First-principles data

| formula | space group | experiment | method | result |
|---|---|---|---|---|
| cesium rhodium sulfide CsRh5S8 | C2/m, #12 | - | HSE | calculated direct band gap 1.74 eV |
| cobalt tin selenide Co2Sn3Se3 | R-3, #148 | - | HSE | calculated direct band gap 1.14 eV |
| calcium telluride CaTe2 | Pa-3, #205 | - | HSE | calculated direct band gap 2.65 eV |
| zinc beryllium oxide Zn2BeO3 | Cmc2_1, #36 | - | HSE06+D3 | calculated direct band gap 4.03 eV; ρ 5.38 g/cm³; energy relative to competing phases 21 meV atom⁻¹ |
| Rb2Cu2SeS | P-6m2 | - | HSE | calculated direct band gap 1.24 eV; calculated Eg^SOC 1.20 eV |
| chalcopyrite GaAlN2 | - | - | HSE | calculated direct band gap 4.27 eV |
| CsGeH3 | R3m | - | r2SCAN+rVV10 | calculated direct band gap 2.09 eV |
| (NO)(B2F7) | P1 | - | r2SCAN+rVV10 | calculated direct band gap 3.19 eV |
| potassium lithium telluride KLiTe | P4/nmm, #129 | - | HSE | calculated direct band gap 3.28 eV; calculated Eg^SOC 3.00 eV; ρ 3.21 g/cm³; energy relative to competing phases -49 meV atom⁻¹ |
| cobalt oxide Co2O3 | Pbcn, #60 | - | HSE | calculated direct band gap 3.58 eV |
| Ca2H2Te | P-3m1, #164 | - | r2SCANh | calculated direct band gap 2.85 eV; ρ 3.27 g/cm³; energy relative to competing phases 101 meV atom⁻¹ |
| chalcopyrite AgAlSe2 | - | band gap = 2.55 eV | HSE | calculated direct band gap 2.31 eV |
| BaGa2SiS6 | P1, #1 | BaGa2SiS6 (alloy, R3): band gap = 3.75 eV; BaGa2SiS6 (trigonal, R3): density = 3.622 g/cm³ (calculated from lattice parameters, X-ray) | HSE | calculated direct band gap 4.01 eV; calculated Eg^SOC 3.88 eV; ρ 3.52 g/cm³; energy relative to competing phases 5 meV atom⁻¹ |
| lithium oxide Li2O2 | Pnnm, #58 | Li2O2 (P63/mmc): optical gap = 3.0 eV (powder, 295 K, UV/Vis diffuse reflectance) | HSE | calculated direct band gap 5.78 eV |
| barium scandium fluoride Ba3Sc2F12 | P4/mbm, #127 | - | HSE | calculated direct band gap 8.61 eV; calculated Eg^SOC 8.60 eV |
| bismuth titanium tantalum oxide BiTiTaO6 | Pna2_1, #33 | - | r2SCANh | calculated direct band gap 3.66 eV; calculated Eg^SOC 3.58 eV; ρ 8.04 g/cm³; energy relative to competing phases 18 meV atom⁻¹ |